Computed values

## CsCl-type VMn, NM calculation
r2SCAN results
average volume per atom: 12 A^3/atom
observed: VMn (Pm-3m): volume 12.19 Å³/atom (diffraction)

## Ni-Zn-Al compound NiZnAl4 [I41/amd, tetragonal], (112) face, NM calculation
r2SCAN results
E_surf: 1.3 J/m^2